Simulation summary

With BEEF-vdW, we obtain for TaNbCSe₂ in No. 12 a volume of 19 Å³/atom.
Calculations on In₄P₃Te in No. 221 with DFT-LDA yield a volume of 22 Å³/atom.
With PET-OMat-S (machine-learned potential), we obtain for B₆PAs₃Sb₂ in No. 156 a volume of 15 Å³/atom.
Calculations on RuGe2 in C2/m (at 10 GPa) with r2SCAN+SOC yield a volume of 15 Å³/atom.
With DFT-LDA, we obtain for ZrTiPdPtSi₂ in No. 24 a volume of 17 Å³/atom.
Calculations on Hf₃Zr₃As₃P₂N in No. 8 with r2SCAN meta-GGA yield a volume of 18 Å³/atom.
Calculations on cubic perovskite KTO (-1% uniaxial strain along [111]) with DFT-LDA yield a volume of 12 Å³/atom. When unstrained KTaO3 (Pm-3m) is measured, the volume is 12.69 Å³/atom (298 K, diffraction).
With BEEF-vdW, we obtain for D022 TaPt₃ a volume of 16 Å³/atom. As measured, TaPt3 (Pmmn) has a volume of 15.39 Å³/atom (diffraction).
With r2SCAN meta-GGA, we obtain for Ba₂ZrSnO₆ in No. 123 a volume of 15 Å³/atom.
With BEEF-vdW, we obtain for silver zinc tin sulfide (Ag₂ZnSnS₄) in No. 121 a volume of 24 Å³/atom.
With DFT (PBEsol), we obtain for BeCu2Cl4 in I-42m (at 4 GPa) a volume of 18 Å³/atom.
With rSCAN, we obtain for BaSrCa₂Sb₂O in No. 107 (-1.2% biaxial strain in the (001) plane) a volume of 29 Å³/atom.